As measured, InSb (F-43m) has a volume of 33.85 Å³/atom (diffraction). When zinc-blende InSb (space group F-43m) is calculated with LDA, the volume is 33 Å³/atom. When LaLuAl2O6 (space group P-3m1) is calculated with LDA, the calculated smallest direct gap is 3.645 eV. We ran r²SCAN on AuSnBi (space group P-43m) (at the lattice parameters of AgSnBi) (remark: doubtful) and found that its density of states within about 0.4 eV of the Fermi level is 0.489 states/eV per atom. We ran TM on Ti3NbCN3 (space group Amm2) and found that its calculated band gap is 0.0 eV. When La2MnPt3As4 (space group P-4m2) (collinear AFM, moments changing sign from one (110) plane to the next) is calculated with GGA-PBEsol, the volume is 19 Å³/atom. We ran BEEF-vdW on VHf2Se6 (space group P-31m) and found that its volume is 26 Å³/atom. When AgCuAl2Se4 (space group Amm2) is calculated with GGA-PBEsol (remark: doubtful: it relaxed to a cell whose proportions differ from the given one's by over 8%), the energy relative to the I-42m order is 9.607 meV/atom. When Au6PbBi (space group Pmm2) is calculated with r²SCAN, the volume is 21 Å³/atom.